We ran HSE06 on Rb2AuBr3Cl (Amm2) and found that its atomic volume is 37.8 Å³ per atom.
When C3Ge4Pb (P3m1) is calculated with HSE06, the density of states N(E) averaged over approximately EF ± 0.2 eV is 0.093 states/eV per atom.
We ran r²SCAN on Ta2CoNi3 (R-3m) and found that its density of states N(E) averaged over approximately EF ± 0.4 eV is 1.119 states/eV per atom and its frequency of the highest optical mode at Γ in the computed cell is 404.6 cm-1.
When WO3 (Im-3) is calculated with vdW-DF3-opt2, the atomic volume is 12.9 Å³ per atom. In experiments on WO3 (P21/c), the volume is 13.22 Å³/atom (diffraction).
We ran r²SCAN on CaBrF (F-43m) (remark: doubtful: the cell and its end members may not have kept one structure) and found that its energy of mixing ΔE_mix (reference states: CaF2 and CaBr2, both in space group Fm-3m) is 334.6 meV per atom.
When Au2CaS4Si (Pmn2_1) is calculated with r²SCAN, the ΔHf is -0.84 eV per atom.
We ran PBEsol on CsNaMg2As2 (P4mm) (remark: doubtful) and found that its low-frequency dielectric constant is 14.1.
We ran HSE06 on HfSiO4 (I-4m2) and found that its computed E_gap is 5.56 eV. When HfSiO4 (amorphous) is measured, the band gap is 6.0 eV.
When MgLu2RhO6 (R-3) is calculated with r2SCAN+rVV10, the density of states N(E) averaged over approximately EF ± 0.2 eV is 0.439 states/eV per atom, the spin polarization P close to the Fermi level is -89.07 % and the largest on-site spin moment is 0.533 Bohr magnetons.
When Al2GeO5 (Cmcm) is calculated with PBEsol, the low-frequency dielectric constant is 11.6.
When BaCo2Si2 (I4/mmm) is calculated with PBEsol, the lattice parameter along the a axis is 3.877 Å, the c is 11.93 Å, the calculated density is 5.765 g/cc and the average nearest-neighbor distance ⟨dNN⟩ is 2.447 Å.
We ran r²SCAN on LiFeTi2O6 (R3) (remark: not the ground state) and found that its net magnetic moment μ is 0.50 μ_B/atom.